Calculated properties

Q: What does TM give for N substituting for C (site 5 of 7) in Ti3TaNb3C7 (R3m) (14.3% N)?
A: The average DOS within approximately ±0.4 eV of the Fermi level is 0.326 states/eV per atom.

Task: estimate the r2SCAN+SOC result for In substituting for Ga in YRhGa (Pnma) (1 in 8).
Answer: average DOS within approximately ±0.4 eV of the Fermi level 0.553 states/eV per atom

Task: estimate the PBEsol result for a neutral Ni-site vacancy in ScPtPdNi (Pmmm, no. 47) (32-atom simulation cell).
Answer: average DOS within approximately ±0.4 eV of the Fermi level 0.854 states/eV per atom, spin polarisation near the Fermi level -10.65 %, M_tot per cell 1.435 μB and largest atomic spin magnetic moment 0.175 μB

Task: estimate the PBEsol result for Ti replacing Hf (8-fold site) in Hf₅Ir₃ (P6₃/mcm, no. 193) (1 in every 20 substituted).
Answer: average DOS within approximately ±0.4 eV of the Fermi level 0.859 states/eV per atom

Q: What does HSE06 give for La2PTe (Pmmn)?
A: The average DOS within approximately ±0.4 eV of the Fermi level is 0.300 states/eV per atom, the arithmetic mean of the Voigt and Reuss shear moduli is 37.49 GPa, the Hill-averaged Young's modulus is 94.53 GPa, the highest zone-center phonon frequency of the computed cell is 263.6 cm-1, the Poisson's ratio (Voigt–Reuss–Hill average) is 0.261 and the longitudinal wave velocity of the polycrystalline aggregate is 4.422 km/s.

Q: What does HSE06 give for V₁₂CuGe₃ (Pmmm, no. 47)?
A: The average DOS within approximately ±0.4 eV of the Fermi level is 0.872 states/eV per atom.

Task: estimate the r2SCAN result for Pt substituting for Fe (next to 8 Fe) in Fe5Al (C2/m) (1 in 20).
Answer: average DOS within approximately ±0.4 eV of the Fermi level 0.565 states/eV per atom, spin polarisation near the Fermi level -40.09 %, M_tot per cell 49.98 μB and largest atomic spin magnetic moment 2.863 μB

Q: What does r2SCAN give for a neutral Sb-site vacancy (site 2 of 2) in Ca₈Sb₅P (I4̄, no. 82) (28-atom simulation cell)?
A: The average DOS within approximately ±0.4 eV of the Fermi level is 0.335 states/eV per atom.

Task: estimate the r2SCAN result for ZrPdTe₄ (P3̄m1, no. 164).
Answer: average DOS within approximately ±0.4 eV of the Fermi level 0.376 states/eV per atom

Q: What does HSE06 give for Ti8Al7Ge (Imma) (far pair)?
A: The average DOS within approximately ±0.4 eV of the Fermi level is 0.532 states/eV per atom.

Q: What does PBEsol give for Ti₄GeSi (P4/mcc, no. 124)?
A: The average DOS within approximately ±0.4 eV of the Fermi level is 0.665 states/eV per atom.

Q: What does r2SCAN give for Mo replacing Nb in Zr₃NbN₄ (R3̄m, no. 166) (1 in every 4 substituted)?
A: The average DOS within approximately ±0.4 eV of the Fermi level is 0.344 states/eV per atom.

Task: estimate the HSE06 result for a neutral Ti vacancy in Hf5TiN6 (P-6m2) (48-atom cell).
Answer: average DOS within approximately ±0.4 eV of the Fermi level 0.205 states/eV per atom

Task: estimate the r2SCAN result for HfPd₃Te₇Se (P3m1, no. 156).
Answer: average DOS within approximately ±0.4 eV of the Fermi level 0.410 states/eV per atom

Q: What does PBEsol give for vanadium replacing Mo in MoNi₅ (F4̄3m, no. 216) (dopant: V, 25%)?
A: The average DOS within approximately ±0.4 eV of the Fermi level is 0.997 states/eV per atom.

Task: estimate the r2SCAN+rVV10 result for a neutral Se vacancy (site 1 of 4) in NbWMo2Se8 (Imm2) (24-atom cell) (remark: doubtful: the average over energy may be far from the value at the Fermi level itself, and can even change the other way).
Answer: average DOS within approximately ±0.4 eV of the Fermi level 0.145 states/eV per atom

Q: What does HSE06 give for a neutral Ba-site vacancy in BaPd₂Bi₃ (R3̄m, no. 166) (24-atom simulation cell)?
A: The average DOS within approximately ±0.4 eV of the Fermi level is 0.365 states/eV per atom.

Task: estimate the BEEF-vdW result for MgV₂O₄ (Imma, no. 74).
Answer: average DOS within approximately ±0.4 eV of the Fermi level 0.405 states/eV per atom, spin polarisation near the Fermi level 96.99 % and largest atomic spin magnetic moment 2.040 μB
Experiment gives MgV2O4 (tetragonally distorted spinel, I-4m2) an ordered moment of 0.47 μB (for V, neutron diffraction).

Q: What does vdW-DF-cx give for Sb substituting for Ge in Sn2GeSi2 (C2/m) (1 in 6) (remark: doubtful)?
A: The average DOS within approximately ±0.4 eV of the Fermi level is 0.292 states/eV per atom.

Task: estimate the OFR2 result for the neutral Mo self-interstitial in Zr₄MoIn₃ (P4/mmm, no. 123) (32-atom simulation cell).
Answer: average DOS within approximately ±0.4 eV of the Fermi level 0.606 states/eV per atom

Task: estimate the HSE06 result for a neutral Nb-site vacancy in Nb₃Ni (Pm3̄n, no. 223) (32-atom simulation cell).
Answer: average DOS within approximately ±0.4 eV of the Fermi level 0.702 states/eV per atom

Q: What does revTPSS give for Ta replacing Hf in HfZr₃C₂ (P3̄m1, no. 164) (dopant: Ta, 25%)?
A: The average DOS within approximately ±0.4 eV of the Fermi level is 0.795 states/eV per atom.

Q: What does r2SCAN give for neutral antisite W on the Nb sublattice (site 2 of 2) in NbWS₄ (R3m, no. 160) (36-atom simulation cell)?
A: The average DOS within approximately ±0.4 eV of the Fermi level is 0.324 states/eV per atom.

Q: What does HSE06 give for a neutral Ag-site vacancy (next to 5 Ag, 1 Ru and 8 Sc) in Sc₄RuAg₃ (P4/mmm, no. 123) (32-atom simulation cell)?
A: The average DOS within approximately ±0.4 eV of the Fermi level is 0.570 states/eV per atom.

Q: What does r2SCAN+D3(BJ) give for As substituting for S (next to 3 W) in TaWS2Se2 (R3m) (5.56% As) (remark: doubtful: the cells may differ in a second way, such as a distortion that only some of them made, so their differences needn't come from the stated change)?
A: The average DOS within approximately ±0.4 eV of the Fermi level is 0.366 states/eV per atom.

Q: What does r2SCAN give for vanadium replacing Pd in L10 MnPd (1 in every 16 substituted)?
A: The average DOS within approximately ±0.4 eV of the Fermi level is 0.415 states/eV per atom, the spin polarisation near the Fermi level is 8.23 %, the M_tot per cell is 4.237 μB and the largest atomic spin magnetic moment is 4.257 μB.

Q: What does HSE06 give for Ba replacing La in La₂Cu₂O₅ (P4₂/m, no. 84) (1 in every 8 substituted) (remark: doubtful: the cell isn't fully relaxed)?
A: The average DOS within approximately ±0.4 eV of the Fermi level is 0.188 states/eV per atom.

Q: What does HSE06 give for Ga replacing Si in ThSi2-type YSi₂ (1 in every 36 substituted)?
A: The average DOS within approximately ±0.4 eV of the Fermi level is 0.346 states/eV per atom.

Q: What does MVS give for NiAl3 (Pnma)?
A: The average DOS within approximately ±0.4 eV of the Fermi level is 0.252 states/eV per atom.

Q: What does TM give for Ru₄CoIr₇ (C2, no. 5)?
A: The average DOS within approximately ±0.4 eV of the Fermi level is 0.983 states/eV per atom.

Q: What does r2SCAN give for Cd substituting for Ge in Cr3Ge (Pm-3n) (1 in 8)?
A: The average DOS within approximately ±0.4 eV of the Fermi level is 0.725 states/eV per atom.

Task: estimate the HSE06 result for a neutral Zn interstitial in Ca3ZnAl3Sn2 (P31m) (27-atom cell).
Answer: average DOS within approximately ±0.4 eV of the Fermi level 0.289 states/eV per atom